Simulation summary

Within DD-PBE0, c-BAs is found to have a calculated energy gap of 1.70 eV. Measurements on BAs (F-43m) find a band gap of 1.82 eV (cubic (zinc blende), single crystal, 300 K, UV-visible absorption).

An atomically thin sheet of ordered AgBr₀.₅I₀.₅ (bilayer, 180° twist, I on top of Ag) was studied in r2SCAN+D3(BJ), where its interlayer binding energy of the bilayer equals 0.235 J m-2.

Sr2Ag2Pd2ZnGe3 (space group P-4m2) (1 + 1 superlattice) was studied in GGA-PBEsol, where its average volume per atom equals 20.1 Å³ per atom.

Within HSEsol, tetragonal CaCoSi (space group P4/nmm) is found to have a density of states N(E) averaged over approximately EF ± 0.4 eV of 0.370 states/eV per atom.

orthorhombic ordered Rb₀.₅K₀.₅CuC₂ (space group Pmmm) (2/2 superlattice) was studied in HSE, where its harmonic mean of the directional hole effective masses equals 1.404 m_0 and its median optical transition energy E_med equals 7.119 eV.

Within revTPSS, Sn2Ge2SeSTe2 (space group Pm) (1 + 1 superlattice) is found to have an average volume per atom of 26.4 Å³ per atom.

MnCu (space group Pmmm) (1 + 1 superlattice) was studied in OFR2 (remark: doubtful), where its density of states N(E) averaged over approximately EF ± 0.4 eV equals 0.922 states/eV per atom, its spin polarization around the Fermi energy equals -8.19 % and its largest single-site spin moment (m_max) equals 2.941 Bohr magnetons.

hexagonal Mn₆CoNi (space group P6̄m2) (2/2 superlattice) was studied in PBEsol+DMFT, where its largest screened d-shell local moment in the paramagnetic phase equals 0.699 Bohr magnetons, its maximum equal-time d-shell moment equals 2.163 Bohr magnetons and its quasiparticle mass enhancement equals 1.624.

monoclinic ordered Cs₀.₅Na₀.₅ZnAs₀.₅P₀.₅ (space group Pm) (2/2 superlattice) was studied in PET-OMat-S (machine-learned potential), where its heat of formation equals -0.39 eV per atom.

rhombohedral Hf₂CoIrNi₂Si₆ (space group R3m) (1/1 superlattice) was studied in PET-OMat-S (machine-learned potential), where its bulk modulus equals 154 GPa.

orthorhombic ordered MgSe₀.₅S₀.₅ (space group Pca2₁) (2/2 superlattice) was studied in HSE, where its density ρ equals 2.721 g cm⁻³, its average nearest-neighbor distance ⟨dNN⟩ equals 2.482 Å, its cell parameter a equals 7.130 Å, its unit-cell edge length b equals 8.266 Å, its c equals 6.612 Å and its average distance between Se and its 4 nearest neighbours equals 2.567 Å.

Within r2SCAN-L, tetragonal Ni₂MnFe (space group P4/mmm) (1/1 superlattice) (remark: not the ground state) is found to have a magnetic moment of 1.48 Bohr magnetons per atom.